Computed values

A zirconium-for-scandium substitution in B1 scandium phosphide (dopant: Zr, 25%) was studied in DFT (PBEsol), where its density of states N(E) averaged over approximately E_F ± 0.4 eV equals 0.222 states/eV per atom.
Iron at a substitutional site in face-centered cubic nickel (1 of 27 replaced) was studied in DFT (PBEsol), where its density of states N(E) averaged over approximately E_F ± 0.4 eV equals 1.387 states/eV per atom, its spin polarisation near the Fermi level equals -64.35 % and its maximum spin magnetic moment on a single atom equals 2.738 μ_B.
Within DFT (PBEsol), Si4GeC3 [P-43m] (remark: doubtful) is found to have a density of states N(E) averaged over approximately E_F ± 0.4 eV of 0.101 states/eV per atom.
Within DFT (PBEsol), B substituting for C (next to 4 Ta and 2 Zr) in ZrTa3C4 [Pm-3m] (1 in 16) (remark: doubtful) is found to have a density of states N(E) averaged over approximately E_F ± 0.4 eV of 0.297 states/eV per atom.
Within r2SCAN meta-GGA, a neutral Nb vacancy (next to 5 C) in TiNbCN [P-6m2] (36-atom cell) is found to have a density of states N(E) averaged over approximately E_F ± 0.4 eV of 0.386 states/eV per atom.
A tin-for-antimony substitution in NiAs-type nickel antimonide (1 of 16 replaced) was studied in r2SCAN meta-GGA, where its density of states N(E) averaged over approximately E_F ± 0.4 eV equals 0.472 states/eV per atom.
A neutral N vacancy in Ti2CN [R-3m] (32-atom cell) was studied in r²SCAN+rVV10, where its density of states N(E) averaged over approximately E_F ± 0.4 eV equals 0.320 states/eV per atom.
When HfC (Fm-3m) is measured, the shear modulus is 193 GPa (polycrystal, 298 K, C/Hf 0.967, adjusted to zero porosity), the Young's modulus is 424 GPa (rock salt), the C11 is 500 GPa, the C12 is 114 GPa (B1 NaCl, 298 K) and the C44 is 180 GPa (B1 NaCl, 298 K). rock-salt HfC [Fm-3m] was studied in DFT (PBE), where its density of states N(E) averaged over approximately E_F ± 0.4 eV equals 0.146 states/eV per atom, its VRH shear modulus G equals 181.4 GPa, its Young's modulus (Voigt–Reuss–Hill average) equals 432.7 GPa, its c11 equals 496.4 GPa, its c12 equals 104.1 GPa and its c44 equals 172.1 GPa.
Within rSCAN, Sb substituting for Si (next to 2 Ni, 4 Pt and 2 Si) in Pt3NiSi4 [Pm] (25% Sb) is found to have a density of states N(E) averaged over approximately E_F ± 0.4 eV of 0.303 states/eV per atom.
Within r2SCAN meta-GGA, tungsten digermanide [I4/mmm] is found to have a density of states N(E) averaged over approximately E_F ± 0.4 eV of 0.223 states/eV per atom.
An aluminum-for-indium substitution (next to 4 In and 8 Pd) in Pd5In3 [Pbam] (dopant: Al, 16.7%) was studied in DFT-LDA, where its density of states N(E) averaged over approximately E_F ± 0.4 eV equals 0.345 states/eV per atom.
Within DFT (PBEsol), a sheet of TaMoSe4 (remark: doubtful) is found to have a density of states N(E) averaged over approximately E_F ± 0.4 eV of 0.522 states/eV per atom.
An antimony-for-molybdenum substitution (site 2 of 2) in NbWMo2S8 [P3m1] (1 of 6 replaced) was studied in GFN1-xTB (tight binding) (remark: doubtful: it relaxed to a cell whose proportions differ from the given one's by over 8%), where its density of states N(E) averaged over approximately E_F ± 0.4 eV equals 0.366 states/eV per atom.
Mn substituting for Ni in NiAl [Cmmm] (under +1.6% of biaxial strain in the (110) plane, 25% Mn) was studied in DFT (PBEsol), where its density of states N(E) averaged over approximately E_F ± 0.4 eV equals 0.393 states/eV per atom.
Within DFT (PBEsol), the neutral carbon vacancy (next to 3 Hf and 3 Zr) in Hf4Zr4C3N5 [P1] (periodic cell with 32 atoms) is found to have a density of states N(E) averaged over approximately E_F ± 0.4 eV of 0.269 states/eV per atom.
TaSTe [P-6m2] was studied in rev-vdW-DF2 (remark: doubtful), where its density of states N(E) averaged over approximately E_F ± 0.4 eV equals 0.819 states/eV per atom.
A boron-for-silicon substitution (site 1 of 3) in Si3C [Imm2] (dopant: B, 1.85%) was studied in GFN1-xTB (tight binding), where its density of states N(E) averaged over approximately E_F ± 0.4 eV equals 0.139 states/eV per atom.
Within DFT (PBE), a neutral N vacancy in GaAlNP [Pmm2] (32-atom cell) is found to have a density of states N(E) averaged over approximately E_F ± 0.4 eV of 0.107 states/eV per atom.
In5AlN2Sb4 [Pm] was studied in r2SCAN meta-GGA, where its density of states N(E) averaged over approximately E_F ± 0.4 eV equals 0.148 states/eV per atom.
Within DFT (PBEsol), a silicon-for-phosphorus substitution in In3P2As [P-3m1] (1 of 8 replaced) is found to have a density of states N(E) averaged over approximately E_F ± 0.4 eV of 0.454 states/eV per atom.
Within r2SCAN meta-GGA, Hf2Zr3VN6 [C2] is found to have a density of states N(E) averaged over approximately E_F ± 0.4 eV of 0.371 states/eV per atom.
Within DFT (PBEsol), a boron-for-nitrogen substitution in WMoN [I41md] (dopant: B, 25%) is found to have a density of states N(E) averaged over approximately E_F ± 0.4 eV of 0.481 states/eV per atom.
Within r2SCAN meta-GGA, LaZn5 [P6/mmm] is found to have a density of states N(E) averaged over approximately E_F ± 0.4 eV of 0.354 states/eV per atom.
B substituting for C in Mo2C [Pbcn] (25% B) was studied in WC, where its density of states N(E) averaged over approximately E_F ± 0.4 eV equals 0.541 states/eV per atom.
Within revPBE, an antimony-for-indium substitution in LaIn3 [Pm-3m] (dopant: Sb, 4.17%) is found to have a density of states N(E) averaged over approximately E_F ± 0.4 eV of 0.455 states/eV per atom.
Within DFT (PBE), a molybdenum-for-titanium substitution in TiNbH4 [R-3m] (1 of 4 replaced) is found to have a density of states N(E) averaged over approximately E_F ± 0.4 eV of 0.371 states/eV per atom.
Within r²SCAN+rVV10, Ga substituting for Pb in PbSiSe3 [R3m] (25% Ga) is found to have a density of states N(E) averaged over approximately E_F ± 0.4 eV of 0.124 states/eV per atom.
Hf3Nb5N8 [Amm2] was studied in DFT (PBEsol), where its density of states N(E) averaged over approximately E_F ± 0.4 eV equals 0.312 states/eV per atom.
Within DFT (PBEsol), a zirconium-for-tantalum substitution in hexagonal tantalum diboride (+0.75% biaxial strain in the (0001) plane, 1/8 doping) is found to have a density of states N(E) averaged over approximately E_F ± 0.4 eV of 0.311 states/eV per atom.
Within PBE+D3(BJ), NbWS4 [P1] (remark: doubtful) is found to have a density of states N(E) averaged over approximately E_F ± 0.4 eV of 0.419 states/eV per atom.
Within r2SCAN meta-GGA, a tungsten-for-hafnium substitution in HfZrN2 [Pmma] (dopant: W, 25%) is found to have a density of states N(E) averaged over approximately E_F ± 0.4 eV of 0.325 states/eV per atom.
Within DFT (PBEsol), Fe2CoNi [Pmmm] is found to have a density of states N(E) averaged over approximately E_F ± 0.4 eV of 1.130 states/eV per atom, a spin polarisation near the Fermi level of -27.28 % and a maximum spin magnetic moment on a single atom of 2.475 μ_B.